First-principles data

compound & symmetry & case & method & remark & cell volume per atom [Å³/atom] & measured \\
\hline
Cs2OsO2Br4 & C2/m, no. 12 & - & WC & - & 32 & - \\
MoPd4 & R-3m, no. 166 & +1.5% biaxial strain in the (0001) plane & SevenNet-0 (machine-learned potential) & - & 16 & - \\
TaSi & Cmcm & - & DFT (PBEsol) & - & 15 & - \\
Pb2Sn2Se2TeS & Pmm2, no. 25 & - & SCAN & - & 29 & - \\
A-type Y2O3 & - & +2.25% uniaxial strain along [1-100] & DFT (PBEsol) & - & 13 & unstrained Y2O3 (Ia-3): volume 14.81 Å³/atom (diffraction) \\
Mg2ZnC3N6 & C2/m, no. 12 & at 16 GPa & DFT (LDA) & - & 9 & - \\
Cu2HgSiSe4 & I-42m & -4.5% biaxial strain in the (001) plane & HISS+SOC & - & 22 & - \\
FePtNi & I4mm, no. 107 & - & MACE-MPA-0 (machine-learned potential) & - & 13 & - \\
In2Se2S & Cm, no. 8 & - & MACE-MPA-0+D3(BJ) (machine-learned potential) & - & 26 & - \\
Fe2CuAl3 & P4/mmm, no. 123 & -0.75% uniaxial strain along [110] & PET-OMat-S (machine-learned potential) & - & 12 & - \\
TiCoSi & P-62m, no. 189 & +2.4% uniaxial strain along [11-20] & DFT (PBEsol) & - & 13 & - \\
BaSrSn2N4 & I-4, no. 82 & +0.5% uniaxial strain along [110] & vdW-DF-cx & - & 18 & - \\
SnZrI4Cl2 & P-1, no. 2 & - & DFT (r2SCAN) & - & 38 & - \\
Zn3SSe2 & P3m1, no. 156 & - & DFT (r2SCAN) & - & 22 & - \\
CrMoNi8 & P4/m, no. 83 & - & hybrid DFT (HSE06) & - & 11 & - \\
LaTeCl & P4/nmm, no. 129 & - & DFT (PBEsol) & - & 27 & - \\
rutile VO2 & - & - & DFT (LDA) & doubtful & 9 & volume 9.77 Å³/atom (diffraction) \\
LiAlI4 & I-4, no. 82 & -1% biaxial strain in the (100) plane & WC & - & 40 & - \\
Al7P2As4Sb & R3m, no. 160 & - & DFT (PBEsol) & - & 23 & - \\
Sr2SI2 & P-3m1, no. 164 & - & HSE06+D3 & - & 38 & - \\
Pd2AuAgSn & P3m1, no. 156 & - & DFT (PBEsol) & - & 18 & - \\
Pt3Si & Pm-3m, no. 221 & - & MACE-MPA-0 (machine-learned potential) & - & 15 & - \\
MgZrZn & P4/nmm, no. 129 & - & hybrid DFT (HSE06) & - & 20 & - \\
Ti4GeC2Sb & P-6m2, no. 187 & - & PET-OMAD-S (machine-learned potential) & - & 14 & - \\
In2Ga3AsBi4 & R3m & - & DFT (r2SCAN) & - & 33 & - \\
Pb2SeTe & P4/nmm, no. 129 & +2.4% biaxial strain in the (001) plane & SOGGA & - & 32 & - \\
Zn2CdSe3 & I212121 & - & DFT (PBEsol) & - & 22 & - \\
BeMg3STe3 & R3m, no. 160 & - & hybrid DFT (HSE06) & - & 28 & - \\
HfZrMo4 & F-43m, no. 216 & - & DFT (PBEsol) & - & 18 & - \\
TaPtAl & F-43m, no. 216 & -3.6% uniaxial strain along [110] & DFT (r2SCAN) & - & 18 & - \\
half-Heusler TiIrSb & - & +2.4% uniaxial strain along [110] & DFT (PBEsol) & - & 19 & - \\
MgCd3Ge2O8 & R-3m, no. 166 & - & DFT (PBEsol) & - & 12 & - \\